1. TaNbPb in No. 129: DFT (r2SCAN) rigidity modulus 26.6 GPa, Young's modulus 71.1 GPa
2. ordered Ga₀.₂₅Al₀.₇₅Sb in No. 31: r2SCAN+rVV10 V/N 29.0 Å³ per atom
3. RhSn₁₁Ge₃SbO₃₂ in No. 42: DFT (r2SCAN) rigidity modulus 100 GPa, Young's modulus 260 GPa
4. SrGa4O7 in C2/c: DFT (r2SCAN) V/N 14.2 Å³ per atom; vs experimental value: volume = 14.11 Å³/atom (diffraction)
5. pyrochlore Lu₂Sn₂O₇(331) surface: r2SCAN+U (remark: may be polar) specific surface energy 1.52 J/m2
6. Ta6PdBi in Cmcm: DFT-PBEsol bulk modulus 152 GPa
7. NiWO4 in P2/c: r2SCAN+U rigidity modulus 75 GPa, Young's modulus 196 GPa
8. ordered CuIn₀.₅Al₀.₅Te₂ in No. 82: r2SCAN+rVV10 V/N 28.4 Å³ per atom
9. Na₃BO₃ in No. 167: DFT (r2SCAN) calculated density 2.41 g cm⁻³, formation energy with respect to competing phases 31 meV/atom, energy of cohesion 4.67 eV atom⁻¹
10. Mg₂Zr in No. 164: DFT-PBEsol total magnetic moment per atom 0.00 μB per atom
11. Nb₂SiBAs₂ in No. 115: DFT (r2SCAN) ΔH_f -0.47 eV atom⁻¹
12. Ni₂SiP₅ in No. 12: DFT (r2SCAN) bulk modulus 132 GPa